{"compound": "monoclinic TiZrO4", "space_group": "P2/c", "system": "Y substitutional on Zr, 1 of 4 replaced", "method": "DFT-r2SCAN", "substitutional energy [eV]": 2.3}
{"compound": "(100)-oriented monoclinic Ni7Fe5 surface", "space_group": "C2/m", "system": "15.8 Å thin film", "method": "DFT-HSE06", "remark": "doubtful: the cells may be in different spin or electronic states, so their differences needn't come from the stated change", "net spin moment [Bohr magnetons per atom]": 1.7}
{"compound": "tetragonal Fe2YGeP", "space_group": "I4mm", "method": "HSEsol", "density of electronic states g(E) within roughly 0.4 eV on either side of the Fermi level [states/eV per atom]": 0.324}
{"compound": "Cu7In", "space_group": "Fm-3m", "system": "Mn substituting for Cu (next to 10 Cu and 2 In), 1 in 28", "method": "DFT-r2SCAN", "lattice parameter a [angstrom]": 7.428, "avg. dopant–NN distance (12 neighbors) [angstrom]": 2.654, "ΔV_atom/V_atom [%]": 0.939}
{"compound": "tetragonal NiIr3La2P4", "space_group": "P-4m2", "method": "r²SCAN+SOC", "density of electronic states g(E) within roughly 0.4 eV on either side of the Fermi level [states/eV per atom]": 0.524}
{"compound": "monoclinic ZnCdO2", "space_group": "P2", "system": "Y substitutional on Zn (site 2 of 2), 1 of 6 replaced", "method": "DFT-r2SCAN", "substitutional energy [eV]": -4.2}
{"compound": "TaPt", "space_group": "Cmcm", "system": "(110) surface, 8.1 Å film", "method": "EAM (force field)", "E_surf [J/m2]": 2.1}
{"compound": "monoclinic Mo4As3P", "space_group": "Pm", "method": "optPBE-vdW", "average volume per atom [Å³ per atom]": 16}
{"compound": "rhombohedral CsHSe", "space_group": "R3m", "method": "DFT (LDA)", "remark": "doubtful: it relaxed to a cell whose proportions differ from the given one's by over 8%", "harmonic average of the effective mass of holes over crystal directions [mₑ]": 0.657, "elastic stiffness c11 [GPa]": 31.12, "elastic stiffness c12 [GPa]": 15.80, "elastic stiffness c13 [GPa]": 11.92, "elastic stiffness c33 [GPa]": 10.18}
{"compound": "(100)-oriented orthorhombic SrBaSi surface", "space_group": "Pnma", "system": "4.2 Å thin film", "method": "BLYP", "E_surf [J/m2]": 0.3}
{"compound": "(001)-oriented orthorhombic BeCsF3 surface", "space_group": "P2_12_12_1", "system": "19.4 Å thin film", "method": "DFT-PBEsol", "VBM depth below vacuum [eV]": 7.2}
{"compound": "(110)-oriented tetragonal InTl4Br5 surface", "space_group": "I4/m", "system": "22.0 Å thin film", "method": "vdW-DF2", "remark": "doubtful: it includes the strain energy of another functional's geometry", "E_surf [J/m2]": 0.2}
{"compound": "Nb2CoAl3", "space_group": "P63/mmc", "system": "(10-10) surface, 4.4 Å film", "method": "WC", "electron work function [eV]": 3.7}
{"compound": "monoclinic Zn3MgO4", "space_group": "Cc", "system": "neutral Zn self-interstitial, simulation box of 32 atoms", "method": "DSH", "calculated maximum bandgap in the neighbourhood of the Fermi energy [eV]": 2.588, "calculated energy of the lowest unoccupied state relative to the highest occupied state [eV]": 2.588, "experimental value": "Mg0.25Zn0.75O (alloy, wurtzite, P63mc): band gap 3.8 eV (film, 300 K, optical absorption)"}
{"compound": "LaPb", "space_group": "I41/amd", "system": "(001) surface, 22.1 Å film", "method": "DFT-r2SCAN", "calculated E_gap [eV]": 0.0}
{"compound": "ilmenite TiNiO3", "system": "Mo substitutional on Ti, dopant: Mo, 7.14%", "method": "MS1", "remark": "not the ground state; doubtful", "calculated maximum bandgap in the neighbourhood of the Fermi energy [eV]": 1.136, "calculated energy of the lowest unoccupied state relative to the highest occupied state [eV]": 0.688}